| compound | symmetry | case | theory | remark | ionization potential [eV] | measured |
|---|---|---|---|---|---|---|
| Ba₂SnBi₂ | No. 36 | (100) surface plane, film thickness 9.4 Å | LDA | - | 3.26 | - |
| HBiSe2O6 | - | neutral O vacancy (site 4 of 6) in a sheet, 30-atom cell | HISS | doubtful | 6.05 | - |
| In3GaPSb3 | Cm | (010) surface, 8.8 Å film | HSE06 | - | 5.08 | - |
| Al₅P₃As₂ | No. 5 | (100) surface plane, film thickness 8.8 Å | HLE17 | - | 6.26 | - |
| WMo₂S₄Te₂ | No. 8 | free-standing 2D crystal, 1-layer slab | rev-vdW-DF2 | - | 5.32 | - |
| GaAl3P3As | P3m1 | (11-20) surface, 5.8 Å film | LDA | - | 5.78 | - |
| Ba₂YO₃F | No. 129 | (100) surface plane, film thickness 8.7 Å | PBEsol | - | 3.73 | - |
| AgTlO₂ | No. 166 | (112̄0) surface plane, film thickness 6.9 Å | r2SCAN | - | 5.39 | - |
| Mg₂CdSe₃ | No. 9 | (010) surface plane, film thickness 19.0 Å | N12-SX | - | 6.60 | - |
| CaLa₂ZrO₆ | No. 14 | (010) surface plane, film thickness 6.0 Å | SG4 | - | 4.91 | - |
| Y2Sc3GaN6 | C2/m | (100) surface, 6.9 Å film | PBEsol | - | 2.98 | - |
| SrIn₂I₄ | No. 12 | (110) surface plane, film thickness 13.3 Å | r²SCAN+D4 | - | 5.35 | - |
| Cu₂Ge₃O₈ | No. 12 | (100) surface plane, film thickness 14.4 Å | r2SCAN | not the ground state | 6.13 | - |
| In₂AsBi | No. 122 | (110) surface plane, film thickness 9.2 Å | HSE06 | - | 4.78 | - |
| Cd4SSe2Te | I-42m | (100) surface, 9.2 Å film | HSE06 | doubtful: the cell's symmetry or starting geometry may have kept it from a lower structure | 4.92 | - |
| Rb₂O (dirubidium oxide) | - | (101̄0)-oriented slab, approximately 14 Å thick, with K on the outermost Rb sites | HSE06 | - | 2.19 | - |
| MgPb₂S₂Se | No. 156 | (112̄0) surface plane, film thickness 10.1 Å | HSE03 | - | 4.87 | - |
| alpha-iron sesquioxide | No. 167 | (112̄0) surface plane, film thickness 9.4 Å | HSE06 | - | 6.04 | Fe2O3 (hematite (alpha, corundum type), R-3c): ionisation energy 6.6 eV (film, photoelectron spectroscopy) |
| Cs₂TeCl₄Br₂ | No. 139 | (100) surface plane, film thickness 7.5 Å | v2-sregTM | - | 6.42 | - |
| Ga₃P₂As | No. 9 | (010) surface plane, film thickness 11.7 Å | HSE06 | - | 5.62 | - |
| CdO (cadmium(II) oxide) | No. 87 | (110) surface plane, film thickness 12.8 Å | PBEsol | - | 5.69 | - |
| PbI₂ (lead diiodide) | - | Sn_Pb center in a sheet, 1 of 12 replaced | PBEsol | - | 6.02 | - |
| Sb₂SeTe₂ | - | free-standing 2D crystal | PBEsol | - | 5.13 | - |
| AgCd₂AlO₄ | No. 121 | (100) surface plane, film thickness 12.6 Å | LDA | - | 6.79 | - |
| SrGaSb | No. 62 | (010) surface plane, film thickness 9.7 Å | HSE06 | - | 3.70 | - |
| Na₃BrI₂ | No. 139 | (110) surface plane, film thickness 6.3 Å | HSE06 | - | 6.92 | - |
| Mo₂SSeTe₂ | No. 12 | free-standing 2D crystal, 1-layer slab | HSE06+D3 | doubtful | 6.18 | - |
| SiS2 | - | (010) film, about 12 Å thick, with Te for the outermost S | LDA | - | 5.59 | - |
| Y2PdAs2 | P63mc | (11-20) surface, 4.2 Å film | r2SCAN | - | 4.32 | - |
| Ge₂SeTe | No. 26 | free-standing 2D crystal, 1-layer slab | HSE06 | - | 4.53 | - |
| Bi2Se2Te | Immm | (100) surface, 12.7 Å film | LDA | - | 5.45 | - |
| Bi₄Sb₂SeTe₈ | - | free-standing 2D crystal | LDA | - | 5.44 | - |